[r²SCAN+rVV10] NiCuS4 (nickel copper sulfide) (C2/c, No. 15), 2D sheet, 1-layer: ΔEf = -0.17 eV atom⁻¹
[r²SCAN] CaAsP2 (P-1, No. 2): ΔEf = -0.68 eV atom⁻¹
[HSE] Ti5VPd3 (Fmm2) (remark: doubtful: it includes the strain energy of another functional's geometry): ΔEf = -0.43 eV atom⁻¹
[WC] TaMo6 (R-3) (remark: doubtful: it includes the strain energy of another functional's geometry): ΔEf = -0.06 eV atom⁻¹
[GGA-PBEsol] bismuth orthoniobate (C2/c, No. 15): ΔEf = -2.17 eV atom⁻¹
[HSE] Cd3Zn2Se5 (cadmium zinc selenide) (Cm, No. 8): ΔEf = -0.80 eV atom⁻¹
[GGA-PBEsol] TlLaSSe (R3m, No. 160): ΔEf = -1.45 eV atom⁻¹
[GGA-PBEsol] AlGaO3 (P61): ΔEf = -2.44 eV atom⁻¹
[WC] Cs3ReO4 (cesium rhenium oxide) (Imm2, No. 44) (remark: doubtful: it includes the strain energy of another functional's geometry): ΔEf = -1.80 eV atom⁻¹
[HSE] SrP2 (strontium phosphide) (P2_1/c, No. 14) (remark: doubtful: it includes the strain energy of another functional's geometry): ΔEf = -0.87 eV atom⁻¹
[GGA-PBEsol] CaAl2Si2-type Mg2BaAs2: ΔEf = -0.95 eV atom⁻¹
[r²SCAN] MgZrSb2 (magnesium zirconium antimonide) (P-3m1, No. 164): ΔEf = -0.64 eV atom⁻¹
[HSE] CdPbP2 (I-42d): ΔEf = 0.06 eV atom⁻¹
[HSE] Ir-Zn compound Ir3Zn (I4/mmm, No. 139) (remark: doubtful: it includes the strain energy of another functional's geometry): ΔEf = -0.10 eV atom⁻¹
[HSE] ScHfP2 (scandium hafnium phosphide) (I4_1/amd, No. 141) (remark: doubtful: it includes the strain energy of another functional's geometry): ΔEf = -1.58 eV atom⁻¹
[r²SCAN] Ga2In2S5Se (C2, No. 5): ΔEf = -0.65 eV atom⁻¹
[r²SCAN+rVV10] Pb3MgS2Se2 (R-3m, No. 166) (remark: doubtful: it includes the strain energy of another functional's geometry): ΔEf = -0.89 eV atom⁻¹
[MACE-MPA-0 (machine-learned potential)] CeTi2O6 (cerium titanium oxide) (P-31m, No. 162): ΔEf = -3.33 eV atom⁻¹ [experimental value: CeTi2O6 (C2/m): formation enthalpy -2949 kJ/mol (298 K, oxide melt drop solution calorimetry)]
[r²SCAN+SOC] HgAg2GeS2Se2 (Fmm2, No. 42) (remark: doubtful: it includes the strain energy of another functional's geometry): ΔEf = -0.28 eV atom⁻¹
[HSE] Ta-V-Fe-Ir compound Ta3V3FeIr (R3, No. 146): ΔEf = -0.16 eV atom⁻¹
[MS-PBEl] Hf2SSe3 (P2/m, No. 10) (remark: doubtful: it includes the strain energy of another functional's geometry): ΔEf = -1.39 eV atom⁻¹
[r²SCAN] CaAu5GaGe (Imm2): ΔEf = -0.33 eV atom⁻¹
[vdW-DF-C09] RbLi2InCl6 (rubidium lithium indium chloride) (R-3, No. 148) (remark: doubtful: it includes the strain energy of another functional's geometry): ΔEf = -1.83 eV atom⁻¹
[GGA-PBEsol] U-Co-Pt-Sn compound U2CoPtSn (Pmc2_1, No. 26): ΔEf = -0.29 eV atom⁻¹
[HSE] Pt-Au-Cu compound Pt2Au2Cu3 (P-1, No. 2) (remark: doubtful: it includes the strain energy of another functional's geometry): ΔEf = -0.10 eV atom⁻¹
[r²SCAN] Ga7InP5As3 (Cm, No. 8): ΔEf = -0.47 eV atom⁻¹
[PET-OMat-S (machine-learned potential)] Pt-Ni-Cu-Al compound PtNi4CuAl4 (Amm2, No. 38): ΔEf = -0.60 eV atom⁻¹
[GGA-PBEsol] Y-Sc-Cu compound YScCu (P4/nmm, No. 129): ΔEf = -0.15 eV atom⁻¹
[rev-vdW-DF2] Sb16TeSe5 (P2/m): ΔEf = -0.10 eV atom⁻¹
[HSE] Zr2Nb3MoN6 (Amm2) (remark: doubtful: it includes the strain energy of another functional's geometry): ΔEf = -1.23 eV atom⁻¹
[r²SCAN] TaSi2C3 (Cmc21): ΔEf = -0.08 eV atom⁻¹
[HSE] In3PAs2 (Pm): ΔEf = -0.35 eV atom⁻¹